Cd3S2Te [R3m] | PET-OMAD-S (machine-learned potential) | formation energy -0.51 eV per atom
TiZrGe [I4/mmm] | SevenNet-l3i5 (machine-learned potential) | volume 18.4 Å³ per atom
K2CaGeO4 [I-4] | r2SCAN meta-GGA (remark: without LO-TO splitting) | highest zone-center phonon 750 cm⁻¹
Au2Nb3 [I4/mmm], +3% strain applied along the [100] axis | HSE06 hybrid DFT | density of states within about 0.2 eV of the Fermi level 0.524 states/eV per atom | energy relative to the unstrained cell 7.649 meV/atom | uniaxial stress, positive in tension 4.379 GPa
Zn2AuMg [I4/mmm] | HSE06 hybrid DFT | density of states within about 0.2 eV of the Fermi level 0.173 states/eV per atom | mean Fermi velocity 12.63 10⁵ m/s
InAgTe2 [I-42d], under biaxial strain of -0.8% in the (100) plane | r2SCAN+SOC | volume 33.9 Å³ per atom; vs measured: unstrained InAgTe2 (I-42d): volume = 33.02 Å³/atom (diffraction)
Rh5Pt [P4/mmm] | r2SCAN+rVV10 | density of states within about 0.4 eV of the Fermi level 1.367 states/eV per atom
Al8CdMgSr2 [Immm] | HISS | volume 22.4 Å³ per atom
CoCu2SiSe2Te2 [C2] | r2SCAN meta-GGA (remark: not the ground state) | volume 23.3 Å³ per atom
TiBa2S2Te2 [I4/mmm] | SevenNet-l3i5 (machine-learned potential) | formation energy -1.64 eV per atom
PtCu4 [C2/m] | EAM (force field) | shear modulus (Hill average) 55.96 GPa | Young's modulus (Hill average) 149.8 GPa | Poisson's ratio (Hill average) 0.339 | longitudinal speed of sound in a polycrystal 4.245 km/s | transverse speed of sound in a polycrystal 2.097 km/s | elastic Debye temperature 308.5 K
GaCdCuS3 [Cm], under biaxial strain of -1.5% in the (001) plane | HSE06 hybrid DFT | computed band gap 1.46 eV